With GGA-PBE, we obtain for antifluorite lithium sulfide [Fm-3m] a mean atomic volume of 15.5 Å^3/atom. In experiments on it, the volume is 15.62 Å³/atom (diffraction).
Calculations on La2Ag2O5 [Pbam] (double counting: following, kelvin: 600) with PBEsol+DMFT at 600 K yield a magnetic-ion PDOS normalized to the total DOS at the poorer DMFT gap edge (0 when the gap is absent or determined by a wide band) of 0.0 %.
Calculations on K3Ba2SrBi3 [Imm2] with r2SCAN+rVV10 yield an enthalpy of formation of -0.85 eV per atom.
With r2SCAN+rVV10, we obtain for Al(OH)F2·H2O [P-1] a magnetization M of 0.00 μB per atom.
Calculations on Li2CaEu2F8 [I4/mmm] with r2SCAN meta-GGA yield an enthalpy of formation of -3.76 eV per atom.
Calculations on CsCuHfTe2Se [Cmcm] with r2SCAN meta-GGA yield a mean atomic volume of 30.2 Å^3/atom.
Calculations on Th3Pd2Ga9 [Immm] with r2SCAN meta-GGA yield a magnetization M of 0.00 μB per atom.
Calculations on MnSc3S4 [R3m] with the learned potential PET-OMATPES, at its own relaxed structure and not DFT's yield a MLIP equilibrium volume V_0 of 18.35 Å^3/atom, a ΔE_f (MLIP-only relaxation) of -1.824 eV per atom and an energy above hull after MLIP-only relaxation of 102 meV/atom.
With HSE06 hybrid DFT, we obtain for Cu3Zn2Ga3S8 [P222] a calculated electronic band gap of 2.04 eV.
Calculations on Te2SO7 [Pmn21] with r2SCAN+rVV10 yield a mean atomic volume of 14.2 Å^3/atom. When it is measured, the volume is 14.33 Å³/atom (diffraction).
Calculations on ZrAl3-type Pd3Tl [I4/mmm] with r2SCAN meta-GGA yield an enthalpy of formation of -0.25 eV per atom.
Calculations on NaYSiSe4 [P2_1] with r2SCAN+rVV10 yield an enthalpy of formation of -1.34 eV per atom.